NaCl-type argentous fluoride / PET-MAD-S 1.6 (machine-learned potential) / volume: 14.9 Å³/atom [experiment: volume = 14.89 Å³/atom (diffraction)]
AuInAsCl [No. 31] / PBE+D3(BJ) / density: 7.577 g/cm³ / mean distance to the nearest neighbour: 2.506 Å / lattice constant a: 4.053 Å / lattice constant b: 9.166 Å / lattice constant c: 4.981 Å / mean distance from the As site to its 4 nearest neighbours: 2.647 Å
Bi2RuFeO6 [No. 123], at 8 GPa / GGA-PBE / density of states within about 0.2 eV of the Fermi level: 0.609 states/eV per atom / spin polarisation near the Fermi level: -41.71 % / largest spin moment on one atom: 2.655 μB
beta-indium(II) selenide / PET-OMat-S+D3(BJ) (machine-learned potential) / volume: 29.5 Å³/atom
WMoO6 [No. 123] / GGA-PBE / volume: 14.0 Å³/atom
platinous sulfide [No. 131], +0.75% (001) biaxial strain / PBE0@PBE / calculated band gap: 2.35 eV [experiment: unstrained PtS (tetragonal, B17, P42/mmc): optical gap = 0.8 eV (polycrystal)]
Mg2ZrTiO6 [No. 123] / GGA-PBEsol (remark: doubtful) / hole mass (harmonic mean over directions): 1.577 m_e
WMoSe4 [No. 187] / LDA / formation energy: -0.67 eV/atom